Simulation summary

When Pd₄Pt₄Al (space group No. 139) is calculated with DFT-r2SCAN, the ⟨q_Bader⟩(Pd) is -0.06 e, the ⟨q_Bader⟩(Pt) is -0.48 e and the ⟨q_Bader⟩(Al) is 2.16 e.
We ran r2SCAN+U+rVV10 on Cs₃Mo₂I₉ (space group No. 194) and found that its formation energy is -1.1 eV per atom.
We ran DFT-r2SCAN on LaZrGe₃ (space group No. 194) and found that its plasma energy ħω_p is 3.12 eV, its root-mean-square Fermi velocity is 5.87 ×10⁵ m/s, its figure of merit ρ0λ is 31.4 ×10⁻¹⁶ Ω m², its lowest free-carrier plasma energy is 3.10 eV, its largest principal plasma frequency is 3.13 eV and its ρλ product along the best axis is 29.9 ×10⁻¹⁶ Ω m².
We ran DFT-r2SCAN on Ca₂PbSi₃O₉ (space group No. 2) and found that its average volume per atom is 13 Å3/atom. As measured, it has a volume of 13.24 Å³/atom (diffraction).
When the 193Ir Mössbauer spectrum of La₄Ir₃ (space group No. 220) is calculated with DFT-r2SCAN, the isomer shift (IS) at the Ir site relative to Ir metal is 2.91 mm/s.
We ran DFT-r2SCAN on La₁₀Ga₃Sb₃ (space group No. 189) and found that its Curie point is 221 K, its mean-field estimate of the ordering temperature is 346 K, its Curie–Weiss temperature is 327 K and its energy span of the magnon dispersion is 678 meV.
When CsUTaO6 (space group Imma) is calculated with r2SCAN shifted to the HSE06 gap, the direct optical absorption onset E_onset at 1 μm⁻¹ is 4.17 eV, the calculated absorption threshold measured from the band-gap energy is 0.59 eV, the direct optical absorption onset E_onset at 10 μm⁻¹ is 4.42 eV, the α at 589 nm (direct transitions only) is 0.00 per μm and the theoretical maximum power conversion efficiency of a 0.5 μm thick solar cell from direct absorption is 0.0 %.
When Li₂TlSbBr₆ (space group No. 148) is calculated with r2SCAN+rVV10, the me* is 0.79 m0.
When Rh₂TaSn (space group No. 139) is calculated with DFT-r2SCAN, the size of the spin moment per rhodium atom with spin-orbit interaction included is 0.15 Bohr magnetons and the net spin moment μS from a spin-orbit calculation is 0.43 μB per formula unit.
We ran DFT-HSE06 on BaTa₂F₁₁ (space group No. 72) and found that its calculated spin-resolved band gap (one channel) is 8.05 eV.
We ran DFT-r2SCAN on β-Na₂S₂ and found that its basal-plane hole effective mass is 3.4 m0 and its hole effective mass along c is 1.3 m0.
When Na₆PdCl₈ (space group No. 225) is calculated with DFT-r2SCAN, the ⟨q_Bader⟩(Na) is 0.88 e, the ⟨q_Bader⟩(Pd) is 0.87 e and the ⟨q_Bader⟩(Cl) is -0.77 e.
When CaC4O4 (space group I41/amd) is calculated with r2SCAN + SOC, the valence-band spin splitting is 0.00 meV, the k-linear spin-splitting coefficient of the valence band is 0.00 eV Å, the CB spin splitting is 0.00 meV and the spin-splitting coefficient αCB is 0.00 eV Å.
When ZrPdIn (space group No. 194) is calculated with DFT-r2SCAN, the compression modulus is 126 GPa.
When NaEu(SO₄)₂ (space group No. 11) is calculated with DFT-r2SCAN, the me* is 26.00 m0.
We ran r2SCAN+rVV10 on NiV2Te6 (space group C2/m) and found that its average atomic basin volume of nickel from Bader analysis is 15.0 Å³, its average atomic basin volume of vanadium from Bader analysis is 11.1 Å³ and its average atomic basin volume of tellurium from Bader analysis is 31.5 Å³.